Computed values

formula, space group, case, functional, V/N [A^3/atom], lab value
RhTe2, Pnnm, -0.5% uniaxial strain along [010], PBE, 25, unstrained RhTe2 (Pa-3): volume 22.27 Å³/atom (diffraction)
silver, -, -, EAM (force field), 17, volume 17.06 Å³/atom (diffraction)
Ge2BiSb3Te8, C222, -, r2SCAN, 32, -
K5PS4Cl2, Amm2, -, r2SCAN, 31, -
cubic sodium selenoantimonate, I-43m, "(001) biaxial strain, ε = +1.2%", PBEsol, 27, unstrained Na3SbSe4 (I-43m): volume 26.38 Å³/atom (diffraction)
CsW3O9, P6/mmm, at 7.5 GPa, PBEsol, 14, -
RbLi4La, P6/mmm, -1% uniaxial strain along [0001], PBEsol, 35, -
RuB2-type osmium diboride, -, external pressure of 8 GPa, r2SCAN, 9, OsB2 (Pmmn) at ambient pressure: volume 9.18 Å³/atom (diffraction)